Computed values

Calculations on Mg2 S3 Se1 Zn2 [P3m1] (fixed Cd2Zn2S3Se cell) with SevenNet-l3i5 (machine-learned potential) yield a bulk modulus K of 44 GPa.
Calculations on CoPtNi2 [Pmmm] with SevenNet-0 (machine-learned potential) yield a bulk modulus K of 243 GPa.
Calculations on As1 Ga4 P2 Sb1 [Pmm2] with PBE yield a bulk modulus K of 63 GPa.
With SevenNet-l3i5 (machine-learned potential), we obtain for yttrium gallium aluminum nitride (YGa4AlN6) [Cm] a bulk modulus K of 154 GPa.
With optB88-vdW, we obtain for intermetallic LiMgAgSn [F-43m] a bulk modulus K of 54 GPa.
With PBE, we obtain for aluminum arsenide (AlAs) [Fm-3m] (fixed SnAs cell) a bulk modulus K of 17 GPa. Measurements on unstrained AlAs (zincblende, F-43m) find a bulk modulus of 74 GPa.
Calculations on intermetallic AlRhCo2 [Pmmm] with MACE-MPA-0 (machine-learned potential) yield a bulk modulus K of 179 GPa.
With Stillinger-Weber (force field), we obtain for cadmium zinc selenide (CdZn2Se3) [P3m1] a bulk modulus K of 62 GPa.
With PET-OMat-S (machine-learned potential), we obtain for Sc4IrPtGa2 [R-3m] a bulk modulus K of 111 GPa.
With PET-OMAD-S (machine-learned potential), we obtain for zirconium tantalum germanide (ZrTaGe2) [Pmmm] a bulk modulus K of 142 GPa.
With MACE-MPA-0 (machine-learned potential), we obtain for intermetallic AgCuSn2 [P3m1] a bulk modulus K of 57 GPa.
Calculations on lithium tin carbide (Li2Sn2C3) [R3m] with SevenNet-l3i5 (machine-learned potential) yield a bulk modulus K of 83 GPa.
Calculations on In2PAs [P3m1] with PET-OMat-S+D3(BJ) (machine-learned potential) yield a bulk modulus K of 58 GPa.
With PET-MAD-S 1.6 (machine-learned potential), we obtain for ordered Sn0.5Ge0.5 [Fm-3m] a bulk modulus K of 51 GPa.
Calculations on Ge1 O6 Sn1 Zn2 [R3] with SevenNet-l3i5+D3(BJ) (machine-learned potential) yield a bulk modulus K of 187 GPa.
With PET-OMat-S (machine-learned potential), we obtain for Ge3C [P3m1] a bulk modulus K of 81 GPa.
Calculations on tin silicide (Sn5Si9) [R3m] with MACE-MPA-0 (machine-learned potential) yield a bulk modulus K of 72 GPa.
Calculations on TaC [F-43m] with r²SCAN yield a bulk modulus K of 237 GPa. Experiment gives TaC (Fm-3m) a bulk modulus of 344 GPa (room-temperature experiment of Brown et al. 1966).
Calculations on yttrium scandium indium nitride (Y2ScInN4) [R3m] with PBEsol yield a bulk modulus K of 181 GPa.
Calculations on chromium hafnium carbide (CrHfC2) [R-3m] with SevenNet-0 (machine-learned potential) yield a bulk modulus K of 191 GPa.
With CHGNet 0.3.0 (machine-learned potential), we obtain for lanthanum iron bismuth oxide (LaFe2BiO6) [R32] a bulk modulus K of 128 GPa.
Calculations on antifluorite Mg2Pb (fixed Mg2Sn cell) with AM05 yield a bulk modulus K of 48 GPa. When unstrained Mg2Pb (Fm-3m) is measured, the bulk modulus is 38.6 GPa.
With PET-OMat-S (machine-learned potential), we obtain for Al4 As1 P1 Sb2 [Pm] a bulk modulus K of 58 GPa.
Calculations on intermetallic Mo6PtAl [Pm-3] with EAM (force field) yield a bulk modulus K of 231 GPa.
With PET-OMat-S (machine-learned potential), we obtain for PdFeCo3Ni3 [P4mm] a bulk modulus K of 183 GPa.
Calculations on ordered ZnSe0.75Te0.25 [Pmm2] with PBEsol yield a bulk modulus K of 61 GPa.
With PET-OMAD-S (machine-learned potential), we obtain for BeCd2Se2Te [P3m1] a bulk modulus K of 53 GPa.
With r²SCAN, we obtain for aluminum gallium nitride (AlGa2N3) [P-3m1] (fixed AlSc2N3 cell) a bulk modulus K of 129 GPa.
With AM05, we obtain for intermetallic Ca3In2 [P4/mbm] a bulk modulus K of 32 GPa.
With SevenNet-l3i5 (machine-learned potential), we obtain for ordered Ge1.5Si0.5C [P63/mmc] a bulk modulus K of 124 GPa.
With SevenNet-l3i5 (machine-learned potential), we obtain for intermetallic PtCoNi6 [P4/mmm] a bulk modulus K of 233 GPa.
Calculations on TaWC [P3m1] with PET-OMAD-S (machine-learned potential) yield a bulk modulus K of 274 GPa.